First-principles data

BLYP gives SiGe (Pmma) a GH of 52.38 GPa, a VRH-averaged elastic modulus E of 122.5 GPa, a polycrystalline Poisson's ratio ν (Hill average) of 0.170, a Vickers hardness HV from an empirical formula of 7.909 GPa, an isotropic aggregate VP of 6.047 km s⁻¹ and an aggregate shear-wave velocity VS of 3.813 km s⁻¹.
r2SCAN meta-GGA gives BiGaCl6 (R-3) (at the lattice parameters of BiAlCl6) a GH of 19.60 GPa, a VRH-averaged elastic modulus E of 49.41 GPa, an elastic stiffness constant C11 of 57.28 GPa, an elastic stiffness constant C12 of 14.64 GPa and an elastic stiffness constant C13 of 26.09 GPa.
PET-OMat-S (machine-learned potential) predicts that ordered TaMn2Ge0.5Si0.5 (P4/mmm) (at the lattice parameters of V2Mn4GeSi) has a GH of 132.9 GPa, a VRH-averaged elastic modulus E of 350.5 GPa, an elastic stiffness constant C11 of 501.9 GPa, an elastic stiffness constant C12 of 231.7 GPa, an elastic stiffness constant C13 of 214.7 GPa and an elastic stiffness constant C33 of 569.0 GPa.
DFT (PBEsol) predicts that Yb2PdAuSb2 (P-4m2) has a GH of 34.44 GPa, a VRH-averaged elastic modulus E of 90.37 GPa, an elastic stiffness constant C11 of 127.5 GPa, an elastic stiffness constant C12 of 53.30 GPa, an elastic stiffness constant C13 of 60.15 GPa and an elastic stiffness constant C33 of 119.5 GPa.
MACE-MPA-0 (machine-learned potential) gives Ta3As4 (I4/mmm) a GH of 104.0 GPa, a VRH-averaged elastic modulus E of 257.4 GPa, an elastic stiffness constant C11 of 312.6 GPa, an elastic stiffness constant C12 of 161.4 GPa, an elastic stiffness constant C13 of 86.29 GPa and an elastic stiffness constant C33 of 222.8 GPa.
EAM (force field) gives PtNi2Cu3 (Amm2) a GH of 60.01 GPa, a VRH-averaged elastic modulus E of 160.2 GPa, a polycrystalline Poisson's ratio ν (Hill average) of 0.335, an isotropic aggregate VP of 4.491 km s⁻¹, an aggregate shear-wave velocity VS of 2.236 km s⁻¹ and a Debye temperature (elastic) of 330.0 K.
PET-OMat-S (machine-learned potential) predicts that Ga6NAs5 (P3m1) has a GH of 30.40 GPa, a VRH-averaged elastic modulus E of 78.61 GPa, an elastic stiffness constant C11 of 98.62 GPa, an elastic stiffness constant C12 of 55.16 GPa, an elastic stiffness constant C13 of 30.12 GPa and an elastic stiffness constant C33 of 143.3 GPa.
MACE-MPA-0 (machine-learned potential) gives NbFeBC (P4/nmm) a GH of 86.28 GPa, a VRH-averaged elastic modulus E of 225.2 GPa, an elastic stiffness constant C11 of 288.0 GPa, an elastic stiffness constant C12 of 207.9 GPa, an elastic stiffness constant C13 of 90.33 GPa and an elastic stiffness constant C33 of 382.9 GPa.
Experimentally, CoSi (P213) has a C11 of 345.3 GPa (single crystal, 300 K), a C12 of 133.2 GPa (single crystal, 6.5 K, sound velocities) and a C44 of 115.9 GPa (single crystal, 300 K). PET-OMAD-S (machine-learned potential) predicts that B20 CoSi (P213) has a GH of 119.9 GPa, a VRH-averaged elastic modulus E of 305.7 GPa, an elastic stiffness constant C11 of 381.1 GPa, an elastic stiffness constant C12 of 149.2 GPa, an elastic stiffness constant C44 of 122.6 GPa and a polycrystalline Poisson's ratio ν (Hill average) of 0.275.
PET-OMAD-S (machine-learned potential) predicts that Pb3Si6C (Imm2) has a GH of 23.96 GPa, a VRH-averaged elastic modulus E of 64.26 GPa, a polycrystalline Poisson's ratio ν (Hill average) of 0.341, an isotropic aggregate VP of 4.114 km s⁻¹, an aggregate shear-wave velocity VS of 2.021 km s⁻¹ and a Debye temperature (elastic) of 238.6 K.
PET-OMat-S (machine-learned potential) predicts that HfZr2Pt4Ge2Si2 (Immm) has a GH of 69.19 GPa, a VRH-averaged elastic modulus E of 183.4 GPa, a polycrystalline Poisson's ratio ν (Hill average) of 0.325, an isotropic aggregate VP of 4.711 km s⁻¹, an aggregate shear-wave velocity VS of 2.397 km s⁻¹ and a Debye temperature (elastic) of 312.1 K.
MACE-MPA-0 (machine-learned potential) predicts that ordered TaW0.25Mo0.75 (C2/m) has a GH of 81.39 GPa, a VRH-averaged elastic modulus E of 222.4 GPa, a Γ-point frequency of the computational cell's topmost phonon branch of 215.1 cm⁻¹, a total-energy difference E − E(ordered Pmmm) of 0.661 meV/atom, a polycrystalline Poisson's ratio ν (Hill average) of 0.366 and an isotropic aggregate VP of 5.129 km s⁻¹.
PET-OMat-S (machine-learned potential) predicts that Pd2SnSb (Amm2) has a GH of 23.20 GPa, a VRH-averaged elastic modulus E of 64.50 GPa, a Γ-point frequency of the computational cell's topmost phonon branch of 149.0 cm⁻¹, a polycrystalline Poisson's ratio ν (Hill average) of 0.390, an isotropic aggregate VP of 3.676 km s⁻¹ and an aggregate shear-wave velocity VS of 1.561 km s⁻¹.
r2SCAN meta-GGA gives AsBi (C2/m) (remark: doubtful: it relaxed to a cell whose proportions differ from the given one's by over 8%) a GH of 13.69 GPa, a VRH-averaged elastic modulus E of 35.07 GPa, a polycrystalline Poisson's ratio ν (Hill average) of 0.281, an isotropic aggregate VP of 2.413 km s⁻¹, an aggregate shear-wave velocity VS of 1.332 km s⁻¹ and a Debye temperature (elastic) of 141.3 K.
PET-MAD-S 1.6 (machine-learned potential) predicts that Zr3ZnN2 (P63/mmc) has a GH of 89.63 GPa, a VRH-averaged elastic modulus E of 224.9 GPa, an elastic stiffness constant C11 of 291.9 GPa, an elastic stiffness constant C12 of 89.83 GPa, an elastic stiffness constant C13 of 93.35 GPa and an elastic stiffness constant C33 of 243.5 GPa.
PET-OMat-S (machine-learned potential) predicts that ScCu2Al3 (P6/mmm) has a GH of 67.01 GPa, a VRH-averaged elastic modulus E of 163.7 GPa, an elastic stiffness constant C11 of 170.7 GPa, an elastic stiffness constant C12 of 48.37 GPa, an elastic stiffness constant C13 of 58.23 GPa and an elastic stiffness constant C33 of 217.7 GPa.
MACE-MPA-0 (machine-learned potential) gives ordered Zr0.5Hf0.5S1.75Se0.25 (Cm) a GH of 23.67 GPa, a VRH-averaged elastic modulus E of 58.57 GPa, a polycrystalline Poisson's ratio ν (Hill average) of 0.237, an isotropic aggregate VP of 3.773 km s⁻¹, an aggregate shear-wave velocity VS of 2.214 km s⁻¹ and a Debye temperature (elastic) of 252.8 K.
SOGGA gives zinc metasilicate (ZnSiO3) (Amm2) (at the lattice parameters of ZnGeO3) a GH of 38.61 GPa, a VRH-averaged elastic modulus E of 96.41 GPa, a polycrystalline Poisson's ratio ν (Hill average) of 0.249, an isotropic aggregate VP of 5.910 km s⁻¹ and an aggregate shear-wave velocity VS of 3.419 km s⁻¹.
PET-OMat-S+D3(BJ) (machine-learned potential) gives Mg2CdCl6 (C2/m) a GH of 12.28 GPa, a VRH-averaged elastic modulus E of 31.29 GPa and a polycrystalline Poisson's ratio ν (Hill average) of 0.274.
SevenNet-l3i5 (machine-learned potential) predicts that HfTiCSi (R3m) has a GH of 74.16 GPa, a VRH-averaged elastic modulus E of 194.1 GPa, an elastic stiffness constant C11 of 267.6 GPa, an elastic stiffness constant C12 of 106.9 GPa, an elastic stiffness constant C13 of 126.1 GPa and an elastic stiffness constant C33 of 267.6 GPa.
GFN1-xTB (tight binding) gives Be4CdTe5 (I-4m2) a GH of 40.73 GPa, a VRH-averaged elastic modulus E of 103.6 GPa, an elastic stiffness constant C11 of 144.2 GPa, an elastic stiffness constant C12 of 27.43 GPa, an elastic stiffness constant C13 of 54.58 GPa and an elastic stiffness constant C33 of 118.5 GPa.
DFT (PBEsol) predicts that NaMgSbCl6 (P312) has a GH of 8.78 GPa, a VRH-averaged elastic modulus E of 23.08 GPa, an elastic stiffness constant C11 of 42.23 GPa, an elastic stiffness constant C12 of 22.30 GPa and an elastic stiffness constant C13 of 12.54 GPa.
PET-OMat-S (machine-learned potential) predicts that Mn2ZnGa (P4/mmm) has a GH of 63.55 GPa, a VRH-averaged elastic modulus E of 156.0 GPa, an elastic stiffness constant C11 of 161.7 GPa, an elastic stiffness constant C12 of 43.49 GPa, an elastic stiffness constant C13 of 76.37 GPa and an elastic stiffness constant C33 of 143.8 GPa.
SevenNet-l3i5 (machine-learned potential) predicts that K2ZrTaO6 (Fm-3m) has a GH of 72.89 GPa, a VRH-averaged elastic modulus E of 189.5 GPa, an elastic stiffness constant C11 of 312.7 GPa, an elastic stiffness constant C12 of 80.16 GPa, an elastic stiffness constant C44 of 52.82 GPa and a polycrystalline Poisson's ratio ν (Hill average) of 0.300.